Task: estimate the r²SCAN+rVV10 result for the neutral S self-interstitial in Li2S (Immm, No. 71) (Li-rich chemical potentials, 24 atoms per supercell, biaxial ε_∥ = +3.6% in (110)) (remark: doubtful: it includes the strain energy of another functional's geometry).
Answer: E_form 5.88 eV

Task: estimate the r²SCAN result for YSc2InN4 (I4/mmm, No. 139).
Answer: unit cell dimension a 4.673 angstrom, c 9.267 angstrom, density 5.737 g/cm^3, ⟨d_NN⟩ 2.314 angstrom and closest atom–atom distance 2.307 angstrom

Task: estimate the PBE result for a neutral vacant Ti site in a sheet of TiSSe (36-atom supercell) (remark: doubtful).
Answer: work function 5.96 eV

Task: estimate the HSE06 result for the (110) face of ordered Mg0.75Zn0.25O (P4/mmm, No. 123) (10.7 Å thick film).
Answer: theoretical minimum vertical band gap 4.369 eV

Task: estimate the PBEsol result for the (11-20) face of ordered In0.5Al0.5N (P3m1, No. 156) (5.0 Å thick film).
Answer: specific surface energy 1.67 J m-2

Q: What does PBE give for the (001) face of TiGeSi (C2/c, No. 15) (8.7 Å thick film)?
A: The work function is 3.81 eV.

Task: estimate the PBE result for HfSiO4 (P6_3mc, No. 186).
Answer: volume per atom 23.8 Å³ per atom
Measurements on HfSiO4 (I41/amd) find a volume of 10.73 Å³/atom (diffraction).

Q: What does LDA give for the (110) surface of TaW (Pm-3m) (4.6 Å film)?
A: The density of electronic states g(E) within roughly 0.2 eV on either side of the Fermi level is 1.324 states/eV per atom.

Task: estimate the PBE0 result for Ga3Al3As5Sb (P3m1, No. 156).
Answer: theoretical energy separation between the highest filled and lowest empty states 1.197 eV

Task: estimate the PBEsol+D3 result for a neutral B antisite on the As site (site 2 of 3) in GaB3As3Sb (Pmm2, No. 25) (32-atom supercell).
Answer: theoretical energy separation between the highest filled and lowest empty states 0.000 eV

Q: What does SevenNet-0 (machine-learned potential) give for the (010) face of BaSrCuO3 (Imm2, No. 44) (4.0 Å thick film)?
A: The specific surface energy is 0.56 J m-2.

Task: estimate the LDA result for YTaBr2Cl6 (P1, No. 1) (remark: doubtful).
Answer: hole effective mass m_h* harmonically averaged over directions 2.172 m₀

Q: What does r²SCAN+D3(BJ) give for the (11-20) face of ordered Cd0.6Zn0.4S0.6Se0.4 (R3m, No. 160) (6.1 Å thick film)?
A: The ionization potential (IP) is 6.04 eV.

Task: estimate the r²SCAN result for the (010) face of PdTeSe (P2_1/c, No. 14) (12.8 Å thick film).
Answer: density of electronic states g(E) within roughly 0.2 eV on either side of the Fermi level 0.595 states/eV per atom

Q: What does PBEsol give for GeSi4C (P3m1, No. 156)?
A: The ΔH_f is 0.29 eV/atom.

Q: What does PBEsol+D3(BJ) give for a neutral Cd antisite on the Te site (next to 1 Cd and 3 Zn) in ordered Cd0.5Zn0.5Te (R3m, No. 160) (28-atom supercell, referenced to the pure elements) (remark: doubtful: it includes the strain energy of another functional's geometry)?
A: The E_form is 3.89 eV.